formula & symmetry & system & functional & remark & result \\
\hline
Cd3TeO6 & R-3 & - & r2SCAN meta-GGA & - & mass per unit volume 6.88 g/cm^3; decomposition energy ΔE_d (compound minus competing phases) -60 meV atom⁻¹; atomization energy per atom 3.57 eV atom⁻¹ \\
ordered AgTe0.5S1.5 & Cc & - & r2SCAN meta-GGA & - & E_f -0.1 eV atom⁻¹ \\
NiPdO4 & P21/c & - & HSE06 hybrid DFT & - & calculated E_gap 1.7 eV \\
BiCd2O2(PO4) & Cmc21 & - & a hybrid's calculation of manganese's light (HSE06 ΔSCF on r2SCAN+U's structure, scaled to measurement) & - & Mn²⁺ photoluminescence (PL) energy 1.93 eV \\
Na3PO4 & P21 & - & r2SCAN meta-GGA & - & calculated E_gap 4.7 eV \\
Ho5Ir3 & P63/mcm & - & r2SCAN meta-GGA & - & E_f -0.9 eV atom⁻¹ \\
LaCdI & R-3m & - & r2SCAN+rVV10 & - & volume per atom 36 Å^3/atom \\
Ba2LaSbO6 & R-3 & - & r2SCAN meta-GGA & - & E_f -2.9 eV atom⁻¹ \\
TlHfSeS & P3m1 & - & r2SCAN+rVV10 & - & E_f -1.2 eV atom⁻¹ \\
GaAlSeS2 & P-3m1 & - & r2SCAN+rVV10 & - & E_f -1.0 eV atom⁻¹ \\
Li2GeF6 & P-31m & - & r2SCAN+rVV10 & - & total magnetic moment per atom 0.0 μ_B/atom \\
LiLuO2 & I41/amd & - & r2SCAN meta-GGA & - & volume per atom 12 Å^3/atom \\
CaPtSi & I41md & - & r2SCAN meta-GGA & - & total magnetic moment per atom 0.0 μ_B/atom \\
CaHgO2 & R-3m & H(i) defect & the study of a defect (r2SCAN+rVV10, against HSE06's band edges) & - & defect formation enthalpy at mid-gap E_F under the growth conditions most favourable to the defect 1.15 eV \\
PbSb2O6 & P-31m & (0001) surface & band alignment in G0W0 (on r2SCAN's bands) & - & IP (G0W0, most stable surface) 6.71 eV; E_vac − E_CBM (G_0W_0) 2.76 eV \\
ZrN on 1.8 nm HfO2 and 0.7 nm SiO2, cap plane with 1 Zr, oxygen plane with 3 N, contact plane with 4 Hf, second plane with 4 C & - & - & drift-diffusion with the PBEsol barrier (HSE06 oxide band edges) & - & threshold voltage -0.152 V \\
Lu3NiGa & C2/m & - & r2SCAN meta-GGA & - & E_f -0.5 eV atom⁻¹ \\
In2O3: In2O3 with 1 Al, 1 N and 2 H added, and 1 In removed, in charge state −1, structure 1d5917 & - & - & PBEsol & - & energy relative to the starting structure -3.77 eV \\
La2Bi & I4/mmm & - & DFT (PBE) & - & volume per atom 34 Å^3/atom \\
PbInF7 & P21 & - & r2SCAN+rVV10 & - & calculated E_gap 2.7 eV \\
Cu11Mg3Al19Te37 & P1 & - & r2SCAN meta-GGA & - & E_f -0.5 eV atom⁻¹ \\
RbSn2Te2Cl & Pmn21 & - & HSE06 hybrid DFT & - & E_f -0.8 eV atom⁻¹ \\
GaAs grown at 800 °C (anion share 0.6) with Be at a doping level of 10^18.8 cm⁻³ & - & - & HSE (33% exact exchange) defect energies in mass action & in holes, at the solubility limit & log₁₀(doping limit/cm⁻³) 19.95 \\
Ca3Be4Zn2As6 & C2/m & - & HSE06 hybrid DFT & - & calculated minimum direct band gap 2.26 eV \\